Computed values

1. lanthanum niobate (P-4m2): GGA-PBE volume 12.9 Å³ per atom [lab value: LaNbO4 (C2/c): volume 13.95 Å³/atom (diffraction)]
2. LuH3O3 (P63), +1.5% biaxial strain in the (11-20) plane: GGA-PBEsol lattice constant c 3.472 Å, density 6.596 g/cm³, mean distance to the nearest neighbour 1.172 Å, shortest distance from Lu to its first shell of neighbours 2.324 Å, longest distance from Lu to its first shell of neighbours 2.805 Å, strain normal to the (11-20) plane -1.370 %
3. YLuTa2O8 (C2): WC calculated smallest direct gap 4.096 eV
4. ordered W0.5Mo0.5Se2 (P-6m2): GFN1-xTB (tight binding) hole mass (harmonic mean over directions) 0.675 m_e
5. MgAl2SiO6 (P-6m2): HSE06 calculated band gap 2.88 eV
6. W2CrMoO12 (Imm2), at 4 GPa: GGA-PBEsol lattice constant a 7.330 Å, lattice constant b 7.354 Å, lattice constant c 7.834 Å, density 5.565 g/cm³, mean distance to the nearest neighbour 1.768 Å, shortest distance from Mo to its first shell of neighbours 1.741 Å
7. indium(III) fluoride (P-3m1), on the lattice of LuF3: GGA-PBEsol lowest optical phonon at the zone centre (negative if imaginary) 146.9 cm⁻¹, mean electronic relative permittivity 2.713
8. Ti2WMoSi4 (Pm), +3% biaxial strain in the (001) plane, other dimensions held: LDA calculated band gap 0.00 eV
9. VHfTaS6 (P3m1), +2% uniaxial strain along [1-100]: PBE+D3(BJ) density of states within about 0.2 eV of the Fermi level 0.355 states/eV per atom, spin polarisation near the Fermi level 41.04 %, largest spin moment on one atom 1.131 μB, energy relative to the unstrained cell 3.049 meV/atom, uniaxial stress, positive in tension 2.682 GPa
10. GeHf3O8 (P2/m): PW91 (remark: doubtful: it includes the strain energy of another functional's geometry) energy relative to the Pmmm order 0.838 meV/atom
11. ordered NbAs0.5P0.5 (Imm2), -0.75% uniaxial strain along [001]: GGA-PBEsol (remark: doubtful) density of states within about 0.2 eV of the Fermi level 0.169 states/eV per atom
12. Nb6As5P (C2): GGA-PBEsol energy of formation -0.81 eV per atom
13. YSc2N3 (C2/m): LDA (remark: doubtful: it includes the strain energy of another functional's geometry) energy of formation -2.16 eV per atom
14. germanium carbide, freestanding sheet: HSEsol electron affinity 2.51 eV
15. TaGa3 (I4/mmm), +2% biaxial strain in the (001) plane, other dimensions held: GGA-PBEsol lowest optical phonon at the zone centre (negative if imaginary) 86.25 cm⁻¹
16. Ba2SrNb3O9 (P4/mmm): GGA-PBE density 6.303 g/cm³, mean distance to the nearest neighbour 2.212 Å, lattice constant a 4.103 Å, lattice constant c 12.29 Å, mean distance from the Nb site to its 5 nearest neighbours 2.048 Å
17. ordered Ta0.2Nb0.8P (C2/m): rSCAN density of states within about 0.2 eV of the Fermi level 0.608 states/eV per atom
18. Bi2TiAlO6 (Amm2): r2SCAN+rVV10 net moment 0.07 μB per atom
19. calcium hydride chloride (P4/nmm), on the lattice of SrHCl: GGA-PBE lowest optical phonon at the zone centre (negative if imaginary) 57.92 cm⁻¹, mean electronic relative permittivity 3.549, long-wavelength refractive index (mean over directions) 1.884, birefringence (extraordinary less ordinary index) -0.030
20. B2 nickel monoaluminide (Pm-3m): GGA-PBEsol volume 11.7 Å³ per atom [lab value: volume 11.96 Å³/atom (diffraction)]
21. Cu2SeBr2 (Pmmm): r2SCAN+D3(BJ) density of states within about 0.2 eV of the Fermi level 0.778 states/eV per atom
22. ordered CdS0.125Se0.875 (Pm), +4.5% shear strain between [100] and [001]: HSE06@PBE calculated band gap 1.45 eV
23. KCsClI (P4/mmm), at 0.5 GPa: GLLB-SC calculated band gap 7.82 eV
24. ScBN2 (P3m1): rSCAN (remark: doubtful) mean electron mass 0.97 electron masses
25. ReVS4 (P-6m2): WC (remark: doubtful: it includes the strain energy of another functional's geometry) energy of formation -0.84 eV per atom
26. W2S3Se (P3m1): rVV10 (remark: doubtful) mean electron mass 0.47 electron masses
27. W3VSe6Te2 (P3m1): PBE+D3(BJ) volume 20.8 Å³ per atom
28. HfSn3Te8 (P2/m): PBE+D3(BJ) energy of formation -0.27 eV per atom
29. MoSSe (P-6m2), +0.5% uniaxial strain along [0001]: SevenNet-l3i5+D3(BJ) (machine-learned potential) volume 18.6 Å³ per atom
30. Sn5SSe5Te4 (P3m1), on the lattice of Pt5SSe5Te4: optB86b-vdW (remark: doubtful: the average over energy may be far from the value at the Fermi level itself, and can even change the other way) density of states within about 0.4 eV of the Fermi level 0.366 states/eV per atom
31. ordered ZnSe0.5Te0.5 (P3m1), at 6 GPa: Stillinger-Weber (force field) volume 24.0 Å³ per atom
32. ScGaSnO5 (P2/m): GGA-PBEsol hole mass (harmonic mean over directions) 5.162 m_e